DFT results

At the optB88-vdW level, CCl3F3Si in C2/m (at 6 GPa) shows a computed minimum vertical band gap of 5.386 eV.
According to HSE12, Al3GaO4 in #5 (-1% biaxial strain in the (001) plane) has a computed minimum vertical band gap of 3.906 eV and an optical transition energy (median) of 8.862 eV.
According to N12, LuSbO4 in #141 has a computed minimum vertical band gap of 2.561 eV.
According to optB88-vdW, Pb2Zn3S5 in #160 (at 6 GPa) has a computed minimum vertical band gap of 0.880 eV.
According to mBJ, ZnSiO3 in Ibam (-2% uniaxial strain along [001]) has a computed minimum vertical band gap of 6.209 eV.
According to hybrid DFT (HSE06), K3Mg2F7 in #139 (-1% biaxial strain in the (001) plane) has a computed minimum vertical band gap of 9.331 eV.
In the lab, CuGaO2 (Pna21) shows a band gap of 1.47 eV (powder, diffuse reflectance absorption edge). At the CAM-B3LYP level, beta-CuGaO2 shows a computed minimum vertical band gap of 4.430 eV and an optical transition energy (median) of 11.71 eV.
According to DFT (r2SCAN), Sc3InGaN5 in #44 has a computed minimum vertical band gap of 1.533 eV.
At the GLLB-SC level, PbHg2S3 in P3m1 (on the lattice of PbCd2S3) shows a computed minimum vertical band gap of 1.341 eV.
At the DFT (PBEsol) level, K2AuCuSe2 in #12 shows a computed minimum vertical band gap of 1.350 eV.
According to HSE06+D3(BJ), SbSe2 in C2/m has a computed minimum vertical band gap of 1.333 eV.
At the revPBE0 level, In5C3N in #186 (+1.5% biaxial strain in the (10-10) plane) shows a computed minimum vertical band gap of 0.265 eV.